Q: What does LAK give for rhombohedral Pb₃CdSe₄ (R3̄m)?
A: The calculated band gap E_g is 1.20 eV.

Task: estimate the rev-vdW-DF2 result for hexagonal InAlO₃ (P6₃/mmc) (at 3 GPa).
Answer: calculated band gap E_g 2.43 eV

Q: What does PBE0 give for zinc-blende mercury selenide (F4̄3m)?
A: The calculated band gap E_g is 0.66 eV.
Experiment gives HgSe (F-43m) a band gap of 0.0 eV (zero-gap material).

Task: estimate the r²SCAN result for tetragonal CsKCdSe₂ (P4̄m2).
Answer: calculated band gap E_g 1.25 eV

Task: estimate the HSE06@PBE result for Pb2ZrSnO6 (P4/mmm).
Answer: calculated band gap E_g 3.53 eV

Task: estimate the LDA result for hexagonal ScB₅P₆ (P6̄2m) (at 2 GPa).
Answer: calculated band gap E_g 0.00 eV

Task: estimate the GGA-PBEsol result for orthorhombic GeSnO₄ (Cmmm).
Answer: calculated band gap E_g 0.97 eV

Task: estimate the HSE06@PBE result for trigonal InGaN₂ (P3m1).
Answer: calculated band gap E_g 1.32 eV
As measured, In0.5Ga0.5N (alloy, wurtzite, P63mc) has a band gap of 1.75 eV (film, 295 K, optical absorption).

Task: estimate the r²SCAN result for tetragonal CrMoO₆ (P42₁2) (on the lattice of WMoO6) (remark: doubtful).
Answer: calculated band gap E_g 0.00 eV

Q: What does GW (G0W0 from PBE) give for tetragonal ScAlN₂ (P4/mmm) (-2% biaxial strain in the (001) plane)?
A: The calculated band gap E_g is 1.64 eV.

Q: What does PW91 give for cubic CsKMoF₆ (F4̄3m)?
A: The calculated band gap E_g is 0.00 eV.

Q: What does r²SCAN give for rhombohedral MnFe₂Ge (R3̄m) (+3% biaxial strain in the (0001) plane)?
A: The calculated band gap E_g is 0.00 eV.

Q: What does GGA-PBE give for Fe5Co3PtNi (Amm2) (+2% biaxial strain in the (001) plane, other dimensions held)?
A: The calculated band gap E_g is 0.00 eV.

Task: estimate the PBE0@PBE result for rhombohedral cadmium iodide (CdI₂) (R3̄m).
Answer: calculated band gap E_g 3.60 eV
When CdI2 (phase not stated) is measured, the band gap is 3.48 eV.

Task: estimate the GGA-PBE result for tetragonal Pb₂HfTiO₆ (I4mm).
Answer: calculated band gap E_g 2.30 eV

Q: What does PBE+D4 give for trigonal Ga₃AlN₄ (P3m1) (+3% biaxial strain in the (0001) plane)?
A: The calculated band gap E_g is 1.98 eV.
When Al0.25Ga0.75N (alloy, amorphous) is measured, the optical gap is 4.1 eV (film, from transmission cutoff near 300 nm, UV-visible transmission).